{"compound": "HgZnSeTe", "space_group": "No. 156", "system": "(11-20) slab, 6.5 Å thick film", "method": "PBE+D3", "theoretical minimum direct energy gap [eV]": 1.706}
{"compound": "PbSn4SeTe4", "space_group": "No. 107", "system": "(110) slab, 9.6 Å thick film", "method": "r²SCAN", "theoretical minimum direct energy gap [eV]": 0.648}
{"compound": "ZnBi2Te4", "space_group": "No. 166", "method": "GGA-PBE", "remark": "doubtful: the gap is so narrow that the bands may be crossed or inverted", "theoretical minimum direct energy gap [eV]": 0.320}
{"compound": "WSSe", "space_group": "No. 160", "system": "free-standing 2D crystal, 3-layer", "measured": "WSSe (alloy, P63/mmc): optical gap = 1.77 eV (1 layer, micro-photoluminescence peak)", "method": "HSE06@PBE", "theoretical minimum direct energy gap [eV]": 1.242}
{"compound": "beta-Si3N4", "measured": "Si3N4 (c (cubic), Fd-3m): band gap = 4.8 eV", "method": "PBEsol+D3", "theoretical minimum direct energy gap [eV]": 4.173}
{"compound": "In2NP", "system": "(100) surface slab, ≈8-Å-thick layer with the outermost P substituted by Sb, indices in the ordered crystal's lattice basis", "method": "GGA-PBEsol", "theoretical minimum direct energy gap [eV]": 0.990}
{"compound": "zinc-blende CdS", "space_group": "F-43m", "system": "(110) surface, 8.4 Å film", "measured": "bulk CdS (zincblende, F-43m): band gap = 2.4 eV (300 K, direct)", "method": "rSCAN", "theoretical minimum direct energy gap [eV]": 2.036}
{"compound": "InGa3Se4", "space_group": "No. 11", "system": "free-standing 2D crystal, 2-layer", "method": "PBEsol+D3(BJ)", "theoretical minimum direct energy gap [eV]": 1.328}
{"compound": "Na2Mg2SbAs", "space_group": "No. 51", "system": "(110) slab, 6.7 Å thick film", "method": "HSE", "theoretical minimum direct energy gap [eV]": 1.214}
{"compound": "MgCdZn2O4", "space_group": "Cm", "system": "(010) surface, 5.0 Å film", "method": "HSE06@PBE", "theoretical minimum direct energy gap [eV]": 3.119}
{"compound": "Al3NPAs", "space_group": "No. 156", "system": "(11-20) slab, 3.7 Å thick film", "method": "GGA-PBEsol", "theoretical minimum direct energy gap [eV]": 1.696}
{"compound": "berndtite (SnS2)", "space_group": "No. 164", "system": "free-standing 2D crystal, 1-layer", "measured": "bulk SnS2 (CdI2 type (C6), P-3m1): smallest direct gap = 2.88 eV (direct transition, optical absorption)", "method": "PBEsol+D3(BJ)", "theoretical minimum direct energy gap [eV]": 1.815}
{"compound": "GeSiO4", "space_group": "Pmn21", "system": "(100) surface, 8.3 Å film", "method": "HSE06@PBE", "theoretical minimum direct energy gap [eV]": 2.970}
{"compound": "Sc4AlN5", "space_group": "No. 71", "system": "(010) slab, 6.6 Å thick film", "method": "HSEsol", "theoretical minimum direct energy gap [eV]": 1.486}
{"compound": "WSeTe", "space_group": "No. 160", "system": "free-standing 2D crystal, 2-layer", "method": "DFT-LDA", "theoretical minimum direct energy gap [eV]": 0.908}
{"compound": "B3 AlP", "system": "(110) slab, 7.7 Å thick film", "measured": "bulk AlP (F-43m): smallest direct gap = 3.56 eV (300 K)", "method": "revPBE+D3(BJ)", "theoretical minimum direct energy gap [eV]": 1.836}
{"compound": "YBi2SbS6", "space_group": "No. 8", "method": "vdW-DF-C09", "theoretical minimum direct energy gap [eV]": 1.023}
{"compound": "rock-salt AgCl", "space_group": "No. 225", "system": "(110) slab, 9.6 Å thick film", "measured": "bulk AgCl (Fm-3m): smallest direct gap = 5.15 eV (single crystal, direct transition at zone centre)", "method": "GGA-PBEsol", "theoretical minimum direct energy gap [eV]": 0.878}
{"compound": "PbBrI", "space_group": "No. 156", "system": "free-standing 2D crystal, 2-layer", "method": "rev-vdW-DF2", "theoretical minimum direct energy gap [eV]": 2.523}
{"compound": "MgTe", "system": "(001) film, about 12 Å thick", "method": "HSE06@PBE", "theoretical minimum direct energy gap [eV]": 1.717}
{"compound": "KAgSb2S4", "space_group": "C2", "method": "r2SCANh", "theoretical minimum direct energy gap [eV]": 1.708}
{"compound": "HfSn2Se6", "space_group": "C2/m", "system": "sheet, 1 layer", "method": "PBE0@PBE", "theoretical minimum direct energy gap [eV]": 2.239}
{"compound": "Zn2SeTe", "space_group": "P3m1", "system": "(11-20) surface, 4.2 Å film", "measured": "bulk ZnSe0.5Te0.5 (alloy, F-43m): band gap = 2.12 eV", "method": "HSE06@PBE", "theoretical minimum direct energy gap [eV]": 3.505}
{"compound": "Ga3PAs2", "space_group": "No. 156", "system": "(11-20) slab, 3.9 Å thick film", "method": "PBE0@PBE", "theoretical minimum direct energy gap [eV]": 3.240}
{"compound": "InAlN2", "system": "(11-20) film, about 8 Å thick (on the ordered crystal's own axes), with Sc for the outermost In", "method": "GGA-PBE", "theoretical minimum direct energy gap [eV]": 1.813}
{"compound": "SnPtS2Se2", "space_group": "No. 10", "system": "free-standing 2D crystal, 1-layer", "method": "PBE0@PBE", "theoretical minimum direct energy gap [eV]": 2.943}
{"compound": "TiSn3S7Se", "space_group": "Cm", "system": "sheet, 2 layers", "method": "GGA-PBEsol", "theoretical minimum direct energy gap [eV]": 0.419}
{"compound": "HfPt2Se5Te", "space_group": "No. 8", "system": "(010) slab, 7.5 Å thick film", "method": "GGA-PBEsol", "remark": "doubtful: the gap is so narrow that the bands may be crossed or inverted", "theoretical minimum direct energy gap [eV]": 0.087}
{"compound": "wurtzite ZnO", "system": "(10-10) slab, 11.4 Å thick film", "measured": "bulk ZnO (wurtzite, P63mc): band gap = 3.37 eV (bulk)", "method": "vdW-DF-cx", "theoretical minimum direct energy gap [eV]": 0.893}
{"compound": "1T-HfS2", "system": "free-standing 2D crystal, 3-layer", "method": "optB86b-vdW", "theoretical minimum direct energy gap [eV]": 1.928}
{"compound": "α-LiAlO2", "system": "(11-20) slab, 5.7 Å thick film", "method": "HSE06@PBE", "theoretical minimum direct energy gap [eV]": 5.168}
{"compound": "rock-salt MgO", "system": "(001) slab, 10.4 Å thick film", "measured": "bulk MgO (Fm-3m): band gap = 7.8 eV (direct)", "method": "HSE06@PBE", "theoretical minimum direct energy gap [eV]": 5.239}